Calculated properties

alpha-zinc pyrovanadate by evGW0 → computed energy band gap 5.12 eV
Ni₂LaP₂ in I4/mmm, #139 by DFT (PBEsol) → computed energy band gap 0.00 eV [experiment: band gap 0 eV (a metal, no gap)]
In₃Ni in P4₂/mnm, #136 by r²SCAN+rVV10 → computed energy band gap 0.00 eV
TbTiPH in P4/nmm by DFT (r2SCAN) (remark: 4f levels left out) → computed energy band gap 0.00 eV
rhombohedral diantimony triselenide by hybrid DFT (HSE06) → computed energy band gap 0.32 eV [experiment: Sb2Se3 (phase not stated): band gap 1.2 eV (direct, approximate)]
GaSmTe₂ in P2₁/m, #11 by HSE06+D3 (remark: 4f levels left out) → computed energy band gap 1.15 eV
zinc diselenide in P4̄2₁m, #113 by an optimally tuned hybrid with spin-orbit coupling → computed energy band gap 2.54 eV
Ga₆Ca₅O₁₄ in Cmc2₁, #36 by hybrid DFT (HSE06) → computed energy band gap 4.91 eV
CuGePS in Pca2₁, #29 by hybrid DFT (HSE06) → computed energy band gap 1.27 eV
PrPt4B in P6/mmm by DFT (r2SCAN) (remark: 4f levels left out) → computed energy band gap 0.00 eV
ordered Cd₀.₁₂₅Zn₀.₈₇₅O in P3m1, #156 by hybrid DFT (HSE06) → computed energy band gap 2.22 eV
LaNi2ZnAl4 in Immm by DFT (r2SCAN) → computed energy band gap 0.00 eV
orthorhombic LaScO3 in Pnma by hybrid DFT (HSE06) → computed energy band gap 5.87 eV [experiment: band gap 6.0 eV (onset of optical conductivity)]
(NO2)8Rh(AsF6)7F6 in P-1 by hybrid DFT (HSE06) → computed energy band gap 2.24 eV
GaHo₃O₆ in Cmc2₁, #36 by hybrid DFT (HSE06) (remark: 4f levels left out) → computed energy band gap 5.35 eV
ZrCoP in Pnma by r²SCAN+rVV10 → computed energy band gap 0.00 eV